According to B3LYP, K2Te (Fm-3m) (on the r2SCAN+rVV10 structure) has a computed smallest valence-to-conduction band separation at the same k-point of 3.43 eV.
At the BEEF-vdW level, Li2In2SiS6 (#9) shows a computed band gap of 2.18 eV. In the lab, Li2In2SiS6 (Cc) shows a band gap of 3.61 eV (powder).
According to PBE+D3, perovskite potassium trifluoromagnesate has a total (electronic + ionic) dielectric constant of 6.7. When it is measured, the static permittivity is 5.98.
At the DFT-PBE level, CsPbI2Br (#62) shows a ΔHf of -1.14 eV/atom.